crystal; space group; case; functional; remark; highest Γ-point phonon frequency [cm⁻¹]; lab value
ordered Hf0.5Zr0.5; Pm-3m; -; PBE; without LO-TO splitting; 153; -
Hf3Ca3Si2C2; P-4m2; -; PET-MAD-S 1.6 (machine-learned potential); without LO-TO splitting; 680; -
2H-PbI2; P-3m1; -2.25% biaxial strain in the (0001) plane; PBE+D3(BJ); without LO-TO splitting; 118; PbI2 (layered hexagonal, P-3m1): highest zone-centre phonon = 94.1 cm⁻¹ (film, 300 K, Raman)
Ga2S2Se; Imm2; -; PBE; without LO-TO splitting; 331; -
MgHgS2; R3m; -; SevenNet-l3i5 (machine-learned potential); without LO-TO splitting; 301; -
Ga2InScO6; P-3m1; -; PBEsol; without LO-TO splitting; 664; -
CsGeCl3; Pm-3m; on the lattice of CsGeBr3; CHGNet 0.3.0 (machine-learned potential); without LO-TO splitting; 92; unstrained CsGeCl3 (R3m): highest zone-centre phonon = 237 cm⁻¹ (powder, unpolarised Raman)
ZrMoS4; Cmmm; -; PET-OMat-S (machine-learned potential); without LO-TO splitting; 408; -
MgHg2Te3; P3m1; -; AM05; without LO-TO splitting; 245; -
Ge5Si; P3m1; +0.75% biaxial strain in the (11-20) plane; GFN1-xTB (tight binding); without LO-TO splitting; 313; -
ordered AlAs0.5Sb0.5; R3m; -; PET-MAD-S 1.6 (machine-learned potential); without LO-TO splitting; 351; -
ordered CdSe0.2Te0.8; R3m; -; PBE; without LO-TO splitting; 175; -
Al2Ru; I4/mmm; at 12 GPa; PBEsol; without LO-TO splitting; 490; -
GeSc2Te4; I-4m2; -; PBE; without LO-TO splitting; 209; -
SnHfSr2O6; I4/m; -; MACE-MPA-0 (machine-learned potential); without LO-TO splitting; 744; -
TiMoN2; R-3m; -; PBE; without LO-TO splitting; 580; -